Computed values

Task: estimate the LDA result for the (100) surface of HfO2 in P42/nmc (5.3 Å film).
Answer: electron affinity χ 2.4 eV
Experimentally, HfO2 (phase not stated) has an electron affinity of 2.5 eV.

Task: estimate the PBE+rVV10L result for an iodine-on-tellurium substitution (I_{Te}) (site 2 of 2) in ordered In₀.₂₅Ga₀.₇₅Te₀.₅S₀.₅ in P3m1 (1/8 substitution).
Answer: calculated largest energy gap near the Fermi level 0.293 eV and calculated energy of the lowest unoccupied state relative to the highest occupied state 0.000 eV

Task: estimate the PBEsol result for a neutral oxygen vacancy (V_{O}) in ordered Zn₀.₅Cd₀.₅CO₃ in R3̄ (40-atom supercell, elemental reference states).
Answer: defect formation energy 4.4 eV

Q: What does PBEsol give for GaAl₂As₃ in I4̄m2?
A: The volume is 23 Å3/atom.

Task: estimate the HSE03 result for a sheet of HfSSe in P-3m1 (3 layers).
Answer: calculated E_gap 1.1 eV

Task: estimate the PET-OMat-S (machine-learned potential) result for HfWN₂O₂ in Pc.
Answer: volume 11 Å3/atom

Q: What does LDA give for Al6PN2As3 in P31m?
A: The volume is 17 Å3/atom.

Q: What does PBE give for a two-dimensional structure of Hf₃Se₂S₃Te?
A: The average distance from each atom to its closest neighbor is 2.613 angstrom, the thickness between the outermost atoms is 3.483 angstrom, the length of lattice vector a is 6.468 angstrom, the b lattice parameter is 11.22 angstrom, the average distance between Se and its 3 nearest neighbours is 2.688 angstrom and the average distance between S and its 3 nearest neighbours is 2.547 angstrom.

Q: What does RPBE give for a neutral yttrium vacancy (V_{Y}) in YGa₂ in P6/mmm (Ga-rich limit, 24-atom supercell) (remark: doubtful: it includes the strain energy of another functional's geometry)?
A: The defect formation energy is 1.8 eV.

Q: What does PBE give for monoclinic tungsten diphosphide?
A: The volume is 15 Å3/atom.
As measured, WP2 (C2/m) has a volume of 14.60 Å³/atom (diffraction).

Q: What does r2SCAN give for a silicon-on-aluminum substitution (Si_{Al}) (5-fold site) in BaAl₄ in I4/mmm (1/20 substitution)?
A: The substitutional energy is 0.0 eV.

Task: estimate the PBE result for the (100) facet of C11b tungsten disilicide (8.1 Å slab).
Answer: surface energy σ 2.7 J/m^2

Q: What does vdW-DF-cx give for the (010) facet of TlGaAlP₃ in Imm2 (6.0 Å slab)?
A: The calculated smallest valence-to-conduction band gap at the same k-point is 0.874 eV.

Q: What does HSE06+D3(BJ) give for In3Sb2As in P21?
A: The calculated energy of the lowest unoccupied state relative to the highest occupied state is 0.101 eV.

Task: estimate the PBE result for ordered Hf₀.₅Ti₀.₅GeSi in C2.
Answer: volume 16 Å3/atom

Q: What does rSCAN give for CsCl-type LiAg?
A: The N(E) within ~0.2 eV of E_F is 0.278 states/eV per atom and the Fermi velocity averaged over the Fermi surface is 10.73 10⁵ m/s.